DFT results

* zinc-blende ZnS (F-43m): PBE0@PBE theoretical Eg^dir 4.150 eV [lab value: band gap = 3.8 eV (zincblende, direct)]
* HfZr3Ge4Si4 (C222): DFT-PBEsol theoretical Eg 0.00 eV
* Al2PN (P-4m2): DFT-PBE average volume per atom 15.1 Å³ per atom
* HfTeS2, Bi substituting for Te in a sheet, 25% Bi: DFT-PBEsol density of states N(E) averaged over approximately EF ± 0.4 eV 0.203 states/eV per atom
* Sc3InN4 (C2/m), neutral point defect V_N (next to 6 Sc), 32-atom host supercell: DFT-PBE mean outward relaxation of the nearest neighbours around the defect 0.088 angstrom, max. displacement of host atoms 0.098 angstrom
* Cd2GaTaP4 (Pmm2), point defect Ge_P (next to 2 Cd and 2 Ta), on 1 of 16 sublattice sites: optB88-vdW (remark: doubtful: the moment doesn't fit the electron count, so bands are partly filled on this k-mesh) total spin moment per cell 0.796 μ_B, max. atomic spin moment ms 0.095 μ_B
* LaFeSi (P4/nmm): MACE-MPA-0 (machine-learned potential) average volume per atom 19.5 Å³ per atom
* SrAlGe (P-6m2): DFT-PBEsol average volume per atom 24.7 Å³ per atom
* HgP4 (P21/c), point defect Si_P (next to 2 P), on 1 of 24 sublattice sites: PET-MAD-S 1.6 (machine-learned potential) substitutional energy 0.32 eV
* In2AlAsSb2 (Cm), point defect Hg_Al, on 1 of 5 sublattice sites: WC theoretical highest occupied to lowest unoccupied eigenvalue gap 0.000 eV
* Ge4S2SeTe (Pm), point defect Bi_Te, on 1 of 4 sublattice sites: MS2 (remark: doubtful: it includes the strain energy of another functional's geometry) substitutional energy 1.02 eV
* Ta2NbGe4Si2, thin film exposing the (001) face, ≈13-Å-thick layer with the outermost Ge substituted by V, indices in the ordered crystal's lattice basis: DFT-PBEsol average distance from each atom to its closest neighbor 2.587 angstrom, distance between the outermost atomic planes 11.25 angstrom, nearest-neighbour distance from a substitution site to the rest of the slab 2.561 angstrom
* BaS (P63/mmc), (11-20) surface, 4.4 Å film: HSE06@PBE CBM depth below vacuum 1.85 eV [lab value: BaS (cubic, Fm-3m): electron affinity = 0.84 eV (800 K)]
* GaAl4As3Sb2 (R3m): PET-OMat-S (machine-learned potential) (remark: without LO-TO splitting) maximum zone-center phonon frequency (no LO-TO splitting) 357 cm⁻¹
* cuprite cuprous oxide(111) surface, 4.9 Å thick film: DFT (LDA) ionization potential (IP) 5.10 eV [lab value: ionisation energy = 5.62 eV (cuprite, simple cubic, (111) face, 300 K, photoemission with 6 eV laser light)]
* BST50 (BaSrTi2O6) (P4/mmm): revPBE (remark: doubtful: it includes the strain energy of another functional's geometry) E_f -3.17 eV atom⁻¹